Calculated properties

Calculations on v<sub>S</sub><sup>×</sup> (site 2 of 3) in a sheet of ordered PtS<sub>0.75</sub>Se<sub>1.25</sub> (36-atom host supercell, chemical potentials taken from the elemental phases) with HSE yield an energy of formation of 2.19 eV.

Calculations on v<sub>Al</sub><sup>×</sup> (next to 5 Al, 5 Cu and 2 Ir) in MoIr<sub>4</sub>Cu<sub>3</sub>Al<sub>4</sub> [C2, #5] (36-atom host supercell) with r²SCAN yield an average outward displacement of the defect's nearest neighbors of -0.036 Å and a max. displacement of host atoms of 0.351 Å.

Calculations on Xe<sub>i</sub><sup>×</sup> in CaLa<sub>3</sub>Se<sub>4</sub> [Pm-3m, #221] (32-atom host supercell, chemical potentials taken from the elemental phases) with HSE (remark: doubtful: it includes the strain energy of another functional's geometry) yield an energy of formation of 6.42 eV.

With PBEsol+D3, we obtain for AgHg<sub>2</sub>GaS<sub>2</sub>Se<sub>2</sub> [Cm, #8] (remark: doubtful: it includes the strain energy of another functional's geometry) an E<sub>form</sub> of -0.32 eV atom⁻¹.

With AM05, we obtain for Li<sub>i</sub><sup>×</sup> in monazite-type calcium selenate (24-atom host supercell) a total spin magnetic moment of the cell of 1 μB and a maximum spin magnetic moment on a single atom of 0.282 μB.

Calculations on the (11-20) surface of Li4ZnN2 [R-3m] (9.0 Å film) with DFT-LDA (remark: doubtful: it includes the strain energy of another functional's geometry) yield a surface energy γ of 0.95 J/m².

Calculations on v<sub>Te</sub><sup>×</sup> (next to 2 Ti and 1 Zr) in a sheet of ordered Zr<sub>0.25</sub>Ti<sub>0.75</sub>Te<sub>2</sub> (36-atom host supercell, chemical potentials taken from the elemental phases) with GGA-PBEsol yield an energy of formation of 1.84 eV.

With r²SCAN, we obtain for Zn<sub>Mn</sub> in Ti<sub>2</sub>MnIr<sub>2</sub>CoAl<sub>2</sub> [P-4m2, #115] (1 in every 4 substituted) (remark: doubtful) a substitution energy E<sub>sub</sub> of -0.03 eV.

Calculations on the Hf<sub>6</sub>CN<sub>2</sub>(11-20) surface [P-31m, #162] (8.3 Å thick layer) with r²SCAN yield a work function φ of 3.49 eV.

With DFT-LDA, we obtain for O<sub>S</sub> (site 1 of 2) in AsS (arsenic monosulfide) [P2<sub>1</sub>2<sub>1</sub>2<sub>1</sub>, #19] (1 in every 16 substituted) a calculated largest energy gap near the Fermi level of 1.487 eV and a calculated occupied-unoccupied gap of 1.487 eV. Experiment gives undoped AsS (P21/c) a band gap of 2.4 eV (single crystal, photoconductivity threshold).

Calculations on the CoNiGe<sub>2</sub>(010) surface [Pmn2<sub>1</sub>, #31] (5.3 Å thick layer) with GGA-PBEsol yield a D(E) averaged from about 0.2 eV below to about 0.2 eV above E<sub>F</sub> of 1.019 states/eV per atom.

Calculations on the Ca<sub>2</sub>MnBiO<sub>6</sub>(010) surface [C2/m, #12] (8.3 Å thick layer) with HSE (remark: not the ground state; doubtful: it includes the strain energy of another functional's geometry) yield a surface energy γ of 1.11 J/m².

Calculations on AlSb (aluminum antimonide) [Cmcm, #63] with GGA-PBEsol yield a D(E) averaged from about 0.4 eV below to about 0.4 eV above E<sub>F</sub> of 0.309 states/eV per atom.

Calculations on a (010) film of W2MoVO8 (about 10 Å thick (on the ordered crystal's own axes), with S for the outermost O) with GGA-PBEsol (remark: doubtful: the cells may be in different spin or electronic states, so their differences needn't come from the stated change) yield a work function φ of 4.89 eV.

With HISS, we obtain for the (10-10) surface of Mg3Y3CuZn2 [P-62m] (6.4 Å film) a calculated bandgap energy of 0.00 eV.

With optPBE-vdW, we obtain for the Y<sub>4</sub>Sc<sub>3</sub>(101) surface [I4/mmm, #139] (10.2 Å thick layer) (remark: doubtful: it includes the strain energy of another functional's geometry) a surface energy γ of 1.16 J/m².

Calculations on Be<sub>Pd</sub> (site 2 of 2) in D022 Pd<sub>3</sub>In (1 in every 24 substituted) with HSE yield a D(E) averaged from about 0.4 eV below to about 0.4 eV above E<sub>F</sub> of 0.266 states/eV per atom.

Calculations on Rh<sub>Co</sub> (site 2 of 3) in Co<sub>3</sub>Pd<sub>5</sub>Ni<sub>2</sub> [P3m1, #156] (dopant: Rh, 16.7%) with GGA-PBEsol yield a D(E) averaged from about 0.4 eV below to about 0.4 eV above E<sub>F</sub> of 1.286 states/eV per atom, an electron spin polarization in an energy window around E<sub>F</sub> of -51.01 %, a total spin magnetic moment of the cell of 16.15 μB and a maximum spin magnetic moment on a single atom of 2.026 μB.

Calculations on HfSn<sub>3</sub>S<sub>7</sub>Te [P3m1, #156] with DFT-LDA yield a D(E) averaged from about 0.4 eV below to about 0.4 eV above E<sub>F</sub> of 0.157 states/eV per atom.

With r²SCAN, we obtain for ordered IrAsTe<sub>0.25</sub>Se<sub>0.75</sub> [R3, #146] a strong-absorption edge at α = 10 × 10⁴ cm⁻¹ of 2.115 eV, a reflectivity at 589 nm of 46.02 %, a real refractive index (589 nm) of 5.179, an optical constant k at λ = 589 nm of 0.445, a real refractive index (193 nm) of 1.785 and an optical constant k at λ = 193 nm of 2.404.

Calculations on Se<sub>Sn</sub><sup>×</sup> (site 2 of 2) in TaTi<sub>2</sub>Sn<sub>2</sub>Se<sub>10</sub> [P3m1, #156] (45-atom host supercell, chemical potentials taken from the elemental phases) with r2SCAN+D3(BJ) yield an energy of formation of 1.74 eV.

With GGA-PBEsol, we obtain for the double perovskite MgNd<sub>2</sub>TiO<sub>6</sub>(010) surface (5.6 Å thick layer) a valence band maximum below the vacuum level of 3.83 eV.

With r²SCAN, we obtain for the MgPb<sub>2</sub>SnSe<sub>4</sub>(010) surface [C2/m, #12] (6.3 Å thick layer) a surface energy γ of 0.52 J/m².

With HSE, we obtain for a (001) film of YFe<sub>4</sub>Sn<sub>6</sub> (~9 Å thick, indexed on the ordered crystal's axes, outermost Sn replaced by Pb) (remark: doubtful) a work function φ of 4.01 eV.